Y2ScZn(1 1 0) surface [#99], 9.7 Å thick film | HSE06 hybrid DFT | theoretical band gap: 0.00 eV
ZrCuAl(10-10) surface [#189], 17.0 Å thick film | DFT (PBEsol) | theoretical band gap: 0.00 eV
TlFeSe2(1 0 0) surface [#12], 10.3 Å thick film | r2SCAN meta-GGA (remark: not the ground state; doubtful) | theoretical band gap: 0.00 eV [experiment: bulk TlFeSe2 (C2/m): band gap 0.68 eV (electrical conductivity vs temperature)]
AlGa3Ge4O14 [#1] | PBEsol0 | theoretical band gap: 5.55 eV
Ag2CdGeSe3Te(0 1 0) surface [#8], 8.4 Å thick film | HSE06 hybrid DFT | theoretical band gap: 1.86 eV
Zr3Ti2Pt [#65] | vdW-DF-cx | theoretical band gap: 0.00 eV
In5N4P [#160] | OFR2 | theoretical band gap: 0.00 eV
SrLaAgSe3 [P21/m], (100) surface, 22.9 Å film | HISS+SOC | theoretical band gap: 2.18 eV
WPt2(0 0 1) surface [#63], 11.3 Å thick film | HSE06 hybrid DFT | theoretical band gap: 0.00 eV
CaMgSc2Zn4 [#166] | HSE06 hybrid DFT | theoretical band gap: 0.00 eV
GaSF [#156] | DD-PBE0 | theoretical band gap: 5.43 eV
Sc4ZrAg5(1 0 1) surface [#123], 9.9 Å thick film | HSE06 hybrid DFT | theoretical band gap: 0.00 eV
EuGa2Al2(1 0 0) surface [#139], 6.3 Å thick film | HSE06 hybrid DFT | theoretical band gap: 0.00 eV
Ba7SrS8 [P-6m2] | DSH | theoretical band gap: 3.52 eV
In2AlAs2Sb(1 0 0) surface [#119], 4.3 Å thick film | HSE06 hybrid DFT | theoretical band gap: 1.66 eV
VIr8 [I4/mmm], (100) surface, 8.1 Å film | HSEsol | theoretical band gap: 0.00 eV
Nb6Mo5Ru(0 0 1) surface [#71], 20.3 Å thick film | HSE06 hybrid DFT | theoretical band gap: 0.00 eV
MgHgS2(1 1 0) surface [#26], 10.6 Å thick film | r2SCAN+rVV10 | theoretical band gap: 2.02 eV
bct elemental tin(1 0 1) surface [#139], 7.7 Å thick film | HSE06 hybrid DFT | theoretical band gap: 0.00 eV [experiment: bulk Sn (α (gray tin), Fd-3m): band gap 0.0 eV (zero-gap)]
TaNb8, (100) thin film, thickness ≈ 10 Å, Cr substituted for the outermost Nb | HSE06 hybrid DFT | theoretical band gap: 0.00 eV
Y2Sc2CSn2(1 0 0) surface [#139], 11.2 Å thick film | HSE06 hybrid DFT | theoretical band gap: 0.00 eV
dicesium selenide [#43] | HISS | theoretical band gap: 3.14 eV
Fe3Si4(0 0 1) surface [#12], 4.4 Å thick film | HSE06 hybrid DFT | theoretical band gap: 0.00 eV
NaHg2GaO4 [#121] | DFT-LDA (remark: doubtful: the gap is so narrow that the bands may be crossed or inverted) | theoretical band gap: 0.09 eV
Ta6Mo5Co(0 0 1) surface [#71], 13.5 Å thick film | HSE06 hybrid DFT | theoretical band gap: 0.00 eV
KCd2F5(1 0 0) surface [#71], 7.0 Å thick film | HISS | theoretical band gap: 6.37 eV
barium metastannate(11-20) surface [#148], 5.7 Å thick film | HSE06 hybrid DFT | theoretical band gap: 4.01 eV [experiment: bulk BaSnO3 (cubic perovskite, Pm-3m): band gap 2.95 eV (single crystal, optical transmission)]
Mo2VSe5Te [#8], isolated sheet, thickness of 2 layers | r2SCAN meta-GGA | theoretical band gap: 0.00 eV
K3NaNb4O12 [Im-3m] | HSE06 hybrid DFT | theoretical band gap: 2.89 eV
Ba2Zn [#139] | HSE06 hybrid DFT | theoretical band gap: 0.00 eV
HgTlCl, (100) thin film, thickness: approx. 9 Å, indexing: ordered cell, substitution: Br for outermost Cl | HISS | theoretical band gap: 1.41 eV
W3VSe5Te3 [#6] | rev-vdW-DF2 | theoretical band gap: 0.00 eV